Simulation summary

Crystal & Symmetry & System & Method & Remark & Calculated bandgap energy [eV] & observed \\
\hline
TiS & P$\bar{6}$m2 & pressure: 16 GPa & GW (G₀W₀@PBE) & - & 0.0 & - \\
Ni2SSe2 & R-3m & at 1.5 GPa & LDA+SOC & - & 0.0 & - \\
Mg2LaInSi & I4mm & - & SCAN & - & 0.0 & - \\
Cu$_{2}$S$_{2}$Se$_{2}$TiZn & No. 42 & - & CAM-B3LYP & - & 4.1 & - \\
Ba$_{2}$Sc$_{2}$O$_{5}$ & Pbam & pressure: 4 GPa & RS-DDH & - & 4.8 & - \\
MoCu$_{3}$Co$_{2}$ & P$\bar{6}$m2 & - & r2SCAN & - & 0.0 & - \\
monoclinic BaBiO$_{3}$ & C2/m & uniaxial [001] strain of +3% & PBEsol & doubtful: the gap is so narrow that the bands may be crossed or inverted & 0.0 & - \\
C16H8Br8GaS4Se8 & C2/c & +1% uniaxial strain along [001], other dimensions held & rVV10 & - & 0.0 & - \\
HgCd$_{2}$S$_{2}$Se & P3m1 & - & PBEsol & - & 0.0 & - \\
YHfFe$_{2}$CGe$_{2}$ & Cm & pressure: 5 GPa & r2SCAN & - & 0.0 & - \\
Mg4CdHgS6 & P2/m & - & HSE06 & - & 1.6 & - \\
C$_{8}$H$_{8}$N$_{4}$O$_{2}$ & P2$_{1}$/c & pressure: 1 GPa & DD-RSH-CAM & - & 7.3 & - \\
Nb$_{5}$Pb & Cmmm & -0.5% biaxial strain parallel to (010) & HSE06 & - & 0.0 & - \\
CrAu2 & Pnma & at 6 GPa & PBEsol & - & 0.0 & - \\
SrAu$_{2}$Zn$_{2}$ & P4/nmm & fixed SrAu$_{2}$Al$_{2}$ cell & r2SCAN & - & 0.0 & - \\
tetragonal SnO & - & uniaxial [110] strain of +1.2% & HSE06+D3(BJ) & doubtful: the gap is so narrow that the bands may be crossed or inverted & 0.1 & unstrained SnO (P4/nmm): band gap 0.7 eV \\
Ru7Si2O12 & C2/c & on the lattice of Fe7Si2O12 & PBEsol+SOC & - & 0.0 & - \\
Ta$_{3}$Ir$_{4}$Ag & P4/mmm & - & HSE06 & - & 0.0 & - \\
beta-cristobalite SiO$_{2}$ & I$\bar{4}$2d & -1.2% biaxial strain parallel to (100) & GLLB-SC & - & 10.4 & unstrained SiO2 (phase not stated): band gap 9.0 eV (300 K) \\
NpPt$_{2}$ & Fd$\bar{3}$m & - & LDA & - & 0.0 & - \\
MnSn$_{2}$ & I4/mcm & spin spiral, turn angle 120° & PBEsol & - & 0.0 & - \\
TaPt3 & Fm-3m & - & MS-PBEl & - & 0.0 & - \\
FeBi$_{2}$O$_{6}$ & Pnnm & pressure: 20 GPa & r2SCAN & - & 0.0 & - \\
ordered Hf$_{0.25}$Ti$_{0.75}$O$_{2}$ & Immm & +1.6% uniaxial deformation along [100], cell otherwise fixed & HSE06 & - & 3.5 & - \\